First-principles data

trigonal Al2InP3 (P3m1) by r²SCAN -> V/N 22.1 Å³ per atom
trigonal B4N2PAs (P3m1), at 12 GPa by PET-OMat-S (machine-learned potential) -> V/N 8.8 Å³ per atom
tetragonal YIn3 (I4/mmm) by DFT-LDA -> V/N 23.3 Å³ per atom [experiment: YIn3 (Pm-3m): volume 24.33 Å³/atom (diffraction)]
C40 VSi2 (P6222), +2% biaxial strain in the (11-20) plane by MACE-MPA-0 (machine-learned potential) -> V/N 13.0 Å³ per atom [experiment: unstrained VSi2 (P6422): volume 12.82 Å³/atom (diffraction)]
trigonal SnC (tin carbide) (P3m1) by r²SCAN -> V/N 16.1 Å³ per atom
cubic B4As3N (P-43m) by PBEsol+D3(BJ) -> V/N 11.2 Å³ per atom
monoclinic Ca4ZnCdAs4 (Cm) by r²SCAN -> V/N 24.6 Å³ per atom
monoclinic BaAgI2Br (C2) by r2SCAN+D3(BJ) -> V/N 38.2 Å³ per atom
rhombohedral CaI2 (calcium iodide) (R-3m) by PBEsol+D3(BJ) -> V/N 36.8 Å³ per atom
Ga5AlP2As4 (R3) by DFT-LDA -> V/N 21.5 Å³ per atom
half-Heusler ScPtSb (F-43m), -3% biaxial strain in the (110) plane by r²SCAN -> V/N 20.6 Å³ per atom
monoclinic ordered V5In0.5Ga0.5 (C2/m) by MACE-MPA-0 (machine-learned potential) -> V/N 14.1 Å³ per atom
trigonal Al3N2As (P3m1) by GGA-PBEsol -> V/N 13.8 Å³ per atom
monoclinic AsSCl (P21/m) by r2SCAN+D4 -> V/N 23.5 Å³ per atom
orthorhombic InSnF5 (Immm) by r2SCAN+SOC -> V/N 20.5 Å³ per atom
trigonal ZrWS2Te2 (P3m1), at 6 GPa by r2SCAN+rVV10 -> V/N 21.4 Å³ per atom
tetragonal Co2NiAl (P4/mmm) by DFT-LDA -> V/N 10.6 Å³ per atom
trigonal ScInAl2O6 (P-3m1), at 12 GPa by GGA-PBEsol -> V/N 10.1 Å³ per atom
montroydite (mercuric oxide) (Pnma), +1% biaxial strain in the (001) plane by PBEsol+D3(BJ) (remark: doubtful: it relaxed to a cell whose proportions differ from the given one's by over 8%) -> V/N 14.4 Å³ per atom [experiment: unstrained HgO (Pnma): volume 16.07 Å³/atom (diffraction)]
Hf2Sn3S10 (P-3m1) by HSE06+D3(BJ) -> V/N 21.5 Å³ per atom
full-Heusler FeCo2Ga, +1.6% biaxial strain in the (001) plane by HSE03 -> V/N 12.3 Å³ per atom [experiment: unstrained FeCo2Ga (Fm-3m): volume 11.80 Å³/atom (diffraction)]
cubic BaZrO3 (Pm-3m) by DFT-LDA -> V/N 14.3 Å³ per atom [experiment: volume 14.73 Å³/atom (diffraction)]
monoclinic Pt3TeS5 (Cm), -3% uniaxial strain along [010] by r2SCAN+D3(BJ) -> V/N 20.0 Å³ per atom
monoclinic CsRb5Au4I2 (C2) by r²SCAN -> V/N 46.2 Å³ per atom